First-principles data

| crystal | symmetry | case | functional | remark | result | observed |
|---|---|---|---|---|---|---|
| CuGe2N3 | Cmc2_1, No. 36 | biaxial ε_∥ = -2.4%, (001) plane | PET-MAD-S 1.6 (machine-learned potential) | - | energy relative to the unstrained cell 15.28 meV/atom; mean in-plane stress, positive in tension -9.450 GPa | - |
| rhombohedral SbI3 | R-3, No. 148 | biaxial ε_∥ = +1%, (0001) plane | PBE+D3 | - | volume 40.6 Å³ per atom | unstrained SbI3 (R-3): volume = 42.20 Å³/atom (diffraction) |
| GeSnCl4 | C2/m, No. 12 | - | WC | - | electron effective mass 0.57 electron masses | - |
| paratellurite (TeO2) | - | biaxial ε_∥ = -1.5%, (100) plane | DFT (PBEsol) | - | lattice constant c 7.336 Å; density 6.212 g/cm³; mean distance to the nearest neighbour 1.921 Å; shortest distance from O to its first shell of neighbours 1.920 Å; longest distance from O to its first shell of neighbours 2.134 Å; strain normal to the (100) plane 1.602 % | unstrained TeO2 (paratellurite, P41212): density = 5.99 g/cm³ (298 K); unstrained TeO2 (paratellurite, tetragonal, P41212): a = 4.81, c = 7.613 Å |
| InB3O6 | C2 | - | DFT (PBE) | without LO-TO splitting | highest zone-center phonon 1483 cm⁻¹ | - |
| In5AlN6 | P-4m2, No. 115 | biaxial ε_∥ = +2.25%, (001) plane | r2SCAN meta-GGA | - | energy relative to the unstrained cell 6.654 meV/atom; mean in-plane stress, positive in tension 3.230 GPa | - |
| MoReS4 | - | atomically thin sheet | DFT-LDA | - | work function 4.75 eV | - |
| Ta2O5 | Cmmm, No. 65 | - | r²SCAN+rVV10 | doubtful: it includes the strain energy of another functional's geometry | energy relative to the Pbam structure -129.4 meV/atom | - |